Task: estimate the LDA result for SbAlNP (space group R3m, #160) (cell parameters taken from GaAlNP).
Answer: average DOS within approximately ±0.2 eV of the Fermi level 0.288 states/eV per atom and mean carrier speed at the Fermi energy 6.276 10⁵ m/s

Task: estimate the PBE+D3(BJ) result for LiGaSSe (space group P3m1, #156).
Answer: mean atomic volume 21.0 A^3/atom

Q: What does PBEsol give for In<sub>5</sub>Sb<sub>4</sub>Bi (space group R3m, #160) ([0001] axis strained uniaxially by +2.25%)?
A: The average transverse strain is -0.514 %.

Q: What does PBEsol+D3(BJ) give for Ga<sub>4</sub>TeSe<sub>2</sub>S (space group P3m1, #156)?
A: The theoretical minimum direct band gap is 0.579 eV.

Q: What does LDA give for Co<sub>4</sub>SiGe<sub>3</sub> (space group R3, #146) (+2% (0001) biaxial strain)?
A: The theoretical E<sub>g</sub> is 0.00 eV.

Q: What does LDA give for platinum dialuminide (PtAl<sub>2</sub>) (space group I4/mcm, #140)?
A: The enthalpy of formation is -0.72 eV atom⁻¹.
As measured, PtAl2 (Fm-3m) has a formation enthalpy of -252 kJ/mol (quoted from the de Boer and Pretorius compilations).

Q: What does revPBE give for hafnium oxide (HfO<sub>2</sub>) (space group P4<sub>2</sub>/nmc, #137)?
A: The relative total energy (P21/c phase taken as zero) is 60.86 meV atom⁻¹.

Q: What does PET-MAD-S 1.6 (machine-learned potential) give for Ag<sub>2</sub>Bi<sub>2</sub>Se<sub>3</sub>S (space group Imm2, #44) (remark: without LO-TO splitting)?
A: The top zone-centre optical mode is 189 1/cm.